- Sr2HoMoO6 [P21/c]: r²SCAN+U bulk modulus 150 GPa
- Mg3Al3N5 [R3m]: r²SCAN formation energy -1.24 eV/atom
- rock-salt magnesium sulphide: r²SCAN+rVV10 bulk modulus 82 GPa [experiment: bulk modulus 78.9 GPa (powder, high-pressure equation of state)]
- SrGe2As2 [No. 166]: r²SCAN bulk modulus 49 GPa